DFT results

Task: estimate the r²SCAN+D3(BJ) result for trigonal Hf2TaSe4Te2 in P3m1.
Answer: ΔHf -1.1 eV per atom

Q: What does BKS (force field) give for pyrite-type SiO2 in Pa-3 (at 3 GPa) (remark: without LO-TO splitting)?
A: The highest-frequency Γ mode without LO–TO splitting is 1113 cm-1.
Experiment gives SiO2 (P42/mnm) at ambient pressure a highest zone-centre phonon of 966.2 cm⁻¹ (Raman).

Q: What does PET-OMAD-S (machine-learned potential) give for hexagonal CuAg in P-6m2?
A: The C44 is 40.11 GPa, the ν (Hill average) is 0.355, the polycrystalline longitudinal sound velocity is 4.328 km/s, the isotropic aggregate VS is 2.053 km/s and the Debye temperature derived from elastic moduli is 283.9 K.

Task: estimate the DFT-LDA result for monoclinic Mg2Zn2SnGeO8 in C2/m.
Answer: calculated lowest direct bandgap 2.206 eV

Q: What does rigid-ion Morse (force field) give for rhombohedral Cu2ScAlO4 in R-3m (2 + 2 superlattice)?
A: The volume per atom is 11 Å^3/atom.

Task: estimate the N12 result for cubic MgHf3N in Pm-3m.
Answer: volume per atom 17 Å^3/atom

Q: What does MS-PBEl give for orthorhombic TaVPt6 in Cmmm (+2.4% biaxial strain in the (001) plane)?
A: The calculated energy gap is 0.0 eV.

Task: estimate the DFT (r2SCAN) result for Y2WMo in P4mm.
Answer: ρ0λ within the basal plane 10.85 10⁻¹⁶ Ω m² and ρ × λ parallel to the c axis 19.97 10⁻¹⁶ Ω m²